Simulation summary

crystal & symmetry & case & experiment & method & remark & result \\
\hline
hexagonal Pd$_{3}$Cu & P6$_{3}$/mmc & - & - & GGA-PBEsol & - & electronic DOS in a window of about ±0.2 eV centered on the Fermi energy 1.087 states/eV per atom; G$_{Hill}$ 51.87 GPa; Hill Young's modulus E$_{H}$ 142.9 GPa; elastic modulus C$_{11}$ 284.3 GPa; elastic modulus C$_{12}$ 171.8 GPa; elastic modulus C$_{13}$ 134.5 GPa \\
iridarsenite (iridium diarsenide) & - & - & volume 17.34 Å³/atom (diffraction) & LDA & - & average volume per atom 17.1 Å³/atom \\
WAlInO6 & No. 163 & +1% isotropic strain within the (0001) plane & - & r2SCAN+D3(BJ)-ATM & without LO-TO splitting & highest phonon wavenumber at q = 0 (without LO–TO splitting) 822 cm^-1 \\
tetragonal PdPt$_{5}$Fe$_{2}$ & I4/mmm & - & - & GGA-PBEsol & not the ground state & average volume per atom 14.3 Å³/atom \\
SnMoS3Te & P3m1 & - & - & PBEsol+DMFT & - & largest screened d-shell local moment in the paramagnetic phase 0.000 μB; largest unscreened (instantaneous) d-shell local moment 1.786 μB; quasi-particle mass in units of the bare band mass 1.052 \\
hexagonal SrHgSi & P6$_{3}$/mmc & uniaxial ε_[0001] = +2.4%, ε$_{⊥}$ = 0 & - & r²SCAN & - & elastic strain energy 3.197 meV per atom; uniaxial stress σ (positive in tension) 1.610 GPa \\
NiZnGa & Pmmm & - & - & r²SCAN & - & a 2.591 Å; b 4.064 Å; unit-cell edge length c 4.207 Å; theoretical density 7.264 g/cc; mean nearest-neighbour distance 2.430 Å \\
Ba10CaLa & I4/mmm & +2% biaxial strain in the (100) plane, other dimensions held & - & MACE-MPA-0 (machine-learned potential) & - & elastic strain energy 4.296 meV per atom; mean in-plane stress (negative in compression) 0.577 GPa \\
tetragonal ordered MgSn$_{0.5}$Ge$_{0.5}$P$_{2}$ & I$\bar{4}$ & - & - & r²SCAN & doubtful & CBM effective mass 0.45 mₑ \\
hexagonal Ru$_{2}$Si & P$\bar{6}$2m & - & - & r²SCAN & - & electronic DOS in a window of about ±0.2 eV centered on the Fermi energy 0.665 states/eV per atom \\
hexagonal La$_{2}$AgCuSi$_{2}$ & P$\bar{6}$m2 & - & - & LDA & - & average volume per atom 21.2 Å³/atom \\
tetragonal LaTiNi$_{2}$Zn & I$\bar{4}$m2 & - & - & OFR2 & - & enthalpy of formation -0.31 eV per atom \\
trigonal SrRuTeO$_{6}$ & P312 & uniaxial ε_[0001] = -2.4%, ε$_{⊥}$ = 0 & - & BEEF-vdW & - & net magnetization 0.22 μB/atom \\
cubic TaRu$_{2}$Ge & Fm$\bar{3}$m & - & - & r²SCAN & doubtful & theoretical density 12.92 g/cc \\
rhombohedral Ba$_{2}$La$_{4}$SO$_{7}$ & R3m & - & - & r²SCAN & - & ε(0) 21.8 \\
trigonal ReFeCo & P3m1 & - & - & r²SCAN & - & electronic DOS in a window of about ±0.2 eV centered on the Fermi energy 0.929 states/eV per atom; average Fermi velocity 3.529 10⁵ m/s; spin polarization near the Fermi level -34.06 %; largest local spin magnetic moment μ$_{spin}$ 2.952 μB \\